First-principles data

formula  symmetry  case  method  remark  result  expt.
SbSBr  Pnma  under biaxial strain of -1.2% in the (100) plane  DFT (LDA)  -  hole mass (harmonic mean over directions) 0.501 m_e; energy relative to the unstrained cell 1.452 meV/atom; mean in-plane stress, positive in tension -0.853 GPa  -
AlCu  P4/mmm  +2% biaxial strain in the (110) plane  DFT (PBE)  -  volume 13.9 Å³/atom  unstrained AlCu (C2/m): volume 14.03 Å³/atom (diffraction)
AlInO3  R3m  -  DFT (PBEsol)  -  electron effective mass 0.26 m_e  -
ZrGeO4  P-4m2  -  MS2  doubtful  hole mass (harmonic mean over directions) 1.484 m_e  -
Al4Ga2N3Sb3  P3m1  -  DFT (r2SCAN)  doubtful: it includes the strain energy of another functional's geometry  formation energy -0.37 eV/atom  -
ordered Sn0.5Si0.5C  P63mc  -  HSE06@PBE  -  calculated smallest direct gap 3.207 eV  -
ordered Mg0.6Zn0.4O  R-3m  +3% uniaxial deformation along [0001], cell otherwise fixed  DFT (PBEsol)  -  energy relative to the unstrained cell 8.412 meV/atom; uniaxial stress, positive in tension 9.331 GPa  -
SnPbTe2  P4/mmm  +1.6% uniaxial strain parallel to [001]  PET-OMat-S (machine-learned potential)  -  volume 34.8 Å³/atom  -
beta-Si3N4  P63/m  under biaxial strain of +2.25% in the (0001) plane  PET-OMat-S (machine-learned potential)  -  volume 11.0 Å³/atom  unstrained Si3N4 (P63/m): volume 10.40 Å³/atom (295 K, diffraction)
δ-MgB2H8  -  under biaxial strain of +0.5% in the (100) plane  optB86b-vdW  -  hole mass (harmonic mean over directions) 1.951 m_e  -
In3Sc4N7  R3m  -  PET-OMAD-S (machine-learned potential)  -  lowest optical phonon at the zone centre (negative if imaginary) 65.74 cm⁻¹  -
CsCl-type AgLi  -  -  DFT (PBEsol)  -  volume 15.0 Å³/atom  volume 15.90 Å³/atom (diffraction)